Computed values

- In$_2$Al$_2$P$_3$Sb in R3m, -1% equibiaxial strain in (11$\bar{2}$0): r²SCAN density of states N(E) averaged over approximately E$_F$ ± 0.2 eV 0.042 states/eV per atom, E$_{strain}$ 2.116 meV atom⁻¹, mean in-plane normal stress in the tension-positive convention -1.373 GPa
- Nb$_2$CrRh in P4/mmm: PET-OMat-S (machine-learned potential) formation enthalpy -0.16 eV atom⁻¹
- paramelaconite (Cu$_4$O$_3$), -1.6% equibiaxial strain in (110): r²SCAN atomic volume 11.8 Å³ per atom [experimental value: unstrained Cu4O3 (I41/amd): volume = 12.09 Å³/atom (diffraction)]
- NbW5 in C2/m: GGA-PBEsol density of states N(E) averaged over approximately E$_F$ ± 0.2 eV 0.406 states/eV per atom, shear modulus (VRH average) 142.8 GPa, E$_{Hill}$ 369.5 GPa, Poisson's ratio ν$_H$ in the Hill approximation 0.294, longitudinal sound velocity v$_l$ (polycrystalline) 5.277 km/s, v$_t$ (polycrystal) 2.850 km/s